## BiGa₃InNa₃KSb₁₅ in Pm, temperature: 600, bands: hse06, carriers: electrons, doping: 19
strained cells' levels (r²SCAN, without spin-orbit coupling) results
CBM deformation potential E_def: 3.2 eV

## TiFeBiSrO₆ in R3
r²SCAN+U results
highest magnetic moment on any atom: 3.97 μB
saturation magnetization: 0.00 T
ferromagnetic stabilization energy relative to the lowest competing magnetic order: -13 meV per magnetic atom

## YGdH₂O₂ in Pmc2₁
Boltzmann equation in r²SCAN results
fractional contribution of intermode tunnelling to κ_ph at room temperature from the phonon Boltzmann equation in r2SCAN: 1.18 %
mean relative spectral width of the phonon modes at room temperature from Boltzmann transport theory at the r²SCAN level: 1.61 %

## tetragonal lanthanum carbide
r²SCAN, at 300 K with vibrations results
vibrationally corrected r²SCAN volume at room temperature: 17.33 Å³ per atom
experimental value: volume 16.95 Å³/atom (diffraction)

## Sc₆C₂O₂N in C2/m
DFT (r2SCAN) results
shear modulus: 113 GPa
elastic modulus: 272 GPa

## Si₇P₈ in C2/m
hybrid DFT (HSE06) results
V/N: 26.4 Å³ per atom

## NiSi₄P₃ in R3m
DFT (r2SCAN) results
shear modulus: 53 GPa
elastic modulus: 137 GPa

## AlBPN(01-18) slab in R3m
r²SCAN+rVV10 results
surface energy per unit area: 1.82 J/m^2

## DyFeB4 in P4/mmm
DFT (r2SCAN) results
remark: 4f moments left out
magnetic moment: 0.00 μB/atom

## Ga₂ZnGeN₄ in Pmn2₁
DFT (r2SCAN) results
V/N: 11.4 Å³ per atom

## AgZnSi3AsP4 in P1
hybrid DFT (HSE06) results
computed min. direct gap: 1.97 eV
computed E_g (with SOC): 1.71 eV

## Zn2SeS in R3m, temperature: 300, mass of: S, mass: 9.0
Boltzmann equation in r²SCAN+rVV10, with S's mass set to 9 results
relative coherence contribution to the lattice thermal conductivity at room temperature (BTE, r2SCAN, one element's mass changed): 0.51 %
four-phonon scattering fraction for heat-carrying modes at room temperature from the Boltzmann transport equation with r2SCAN and an altered atomic mass for one element: 13.7 %
phonon mean free path at 50% cumulative lattice thermal conductivity at room temperature (BTE, r2SCAN, one element's mass changed): 275.9 nm
lattice thermal conductivity along the a axis at room temperature from the Boltzmann transport equation in r2SCAN with the atomic mass of one element changed: 19.65 W/m-K
b-axis lattice thermal conductivity at room temperature (BTE, r2SCAN) with the atomic mass of one element changed: 19.65 W/m-K
lattice thermal conductivity along the c axis at room temperature (BTE, r2SCAN, one element's mass modified): 17.41 W/m-K

## ordered Mg₀.₅Zn₀.₅Sc₃Ti₄N₈ in Pmm2
DFT (r2SCAN) results
average interband ε_2 from 800 to 2500 nm: 7.2
average 700–1350 nm optical absorption per particle volume for a small spherical nanoparticle in water: 18.2 μm² per μm³
average 400–700 nm optical absorption per particle volume for a small spherical nanoparticle in water: 12.8 μm² per μm³

## dizirconium trioxide in Pmc2₁
DFT (PBEsol) results
theoretical density: 6.91 g/cm3
energy relative to the most stable decomposition products: 38 meV atom⁻¹

## Na₅Sb(001) slab in Pmmn
DFT (r2SCAN) results
surface energy per unit area: 0.22 J/m^2

## InBi₂K₃S₆ in P-3m1
r²SCAN+rVV10 results
theoretical density: 4.54 g/cm3
energy relative to the most stable decomposition products: 14 meV atom⁻¹
cohesive energy of the solid: 3.42 eV per atom

## BaPt2Au in R-3m, (10-14) surface
DFT (r2SCAN) results
surface energy per unit area: 0.90 J/m^2

## Hf₅Si₃B in P6₃/mcm
DFT (PBEsol) results
V/N: 16.4 Å³ per atom

## DyInI3Br in P21/c
r²SCAN+rVV10 results
elastic modulus: 16 GPa

## ordered K₀.₅Na₀.₅AlBiSb₃ in Pmn2₁, temperature: 300
r²SCAN+rVV10 results
c-axis lattice thermal conductivity at room temperature from the Boltzmann transport equation with r2SCAN: 0.49 W/m-K

## NbTa₂C₂N in P6₃/mmc
DFT (r2SCAN) results
compression modulus: 332 GPa

## Mo₇NbK₈O₂₄ in Pm-3m
DFT (r2SCAN) results
compression modulus: 207 GPa

## Mn₅HgTl₂Rb₂Te₈ in Pccm
r²SCAN+rVV10 results
compression modulus: 24 GPa

## BeLa₂O₄ in Pnma
DFT (r2SCAN) results
computed min. direct gap: 4.22 eV

## AlRb₂OHF₅ in P2
r²SCAN+rVV10 results
compression modulus: 36 GPa

## stannite CdCu₂SiTe₄, temperature: 600, bands: hse06, carriers: electrons, doping: 19
phonons at Γ and the response to a field (r²SCAN) results
ε_s (AMSET input): 12.7
effective phonon energy for polar optical scattering: 19 meV

## Ga4Zr3O12 in P4/nbm
DFT (r2SCAN) results
ΔE_f: -2.78 eV per atom

## ZnAl in I41md
DFT (r2SCAN) results
magnetic moment: 0.00 μB/atom

## K2MgSiTe4 in I-42m
an optimally tuned hybrid (PBE-based, with a spin-orbit correction) results
min. direct gap minus E_g (optimally tuned hybrid DFT): 0.13 eV

## Sc2Ga3HO6F in P2/m, temperature: 300
DFT (r2SCAN) results
c-axis lattice thermal conductivity at room temperature from the Boltzmann transport equation with r2SCAN: 5.80 W/m-K

## ordered Mg₀.₈₇₅Cd₀.₀₆₂₅Zn₀.₀₆₂₅O(001) slab in P4/mmm
DFT (r2SCAN) results
surface energy per unit area: 0.97 J/m^2

## Mg2ZnGa in I4/mcm
r²SCAN, from the optical spectrum results
Drude plasma frequency: 5.96 eV